Within LAK, the (110) face of tetragonal Li4NH (I41/a, no. 88) (8.5 Å thick film) is found to have a computed direct band gap of 2.069 eV. Measurements on CrAs (Pnma) find a volume of 15.57 Å³/atom (diffraction). Within PBE, CrAs (Pnma) is found to have an atomic volume of 15.9 Å³/atom. Within PBE, trigonal Cd3S2Se (P3m1, no. 156) is found to have a lattice parameter a of 4.249 Å and a c of 20.78 Å. Cd substituting for Au in Au2S (Pn-3m) (1 in 16) was studied in PBEsol (remark: doubtful: the cells may differ in a second way, such as a distortion that only some of them made, so their differences needn't come from the stated change), where its substitutional energy equals 0.30 eV.